Compound, Space group, System, Theory, Remark, Mean atomic volume [Å³/atom], experimental value
Rb3K3TeS2Se3, R3, +0.75% uniaxial strain along [1-100], PET-OMat-S (machine-learned potential), -, 39, -
ScGaAl2N4, "Pmm2, No. 25", under biaxial strain of +1.5% in the (001) plane, DFT-PBEsol, -, 12, -
ScFeO3, "Amm2, No. 38", -, DFT-r2SCAN, not the ground state, 13, -
CoMoF6, "R-3, No. 148", -, PET-OMat-S (machine-learned potential), not the ground state, 14, -
W3Te, Pm-3n, -, DFT (LDA), -, 16, -
Sc3AlN4, "Pm-3m, No. 221", [001] axis strained uniaxially by -2.25%, DFT-r2SCAN, -, 11, -
MoBr3, "R-3c, No. 167", -, BLYP, not the ground state; doubtful, 27, MoBr3 (Pmmn): volume 28.53 Å³/atom (diffraction)
CuAl3, "Pm-3n, No. 223", -, DFT (LDA), -, 15, -
HfW3, "P4/mmm, No. 123", -, DFT-HSE06, -, 17, -
ScAgZnAl, "F-43m, No. 216", under biaxial strain of +1% in the (001) plane, OFR2, -, 17, -
Ge3Sn2SeTe4, "I4mm, No. 107", -, r2SCAN+SOC, -, 29, -
Mg2HfS3O, "Cm, No. 8", -, DFT-PBEsol, -, 21, -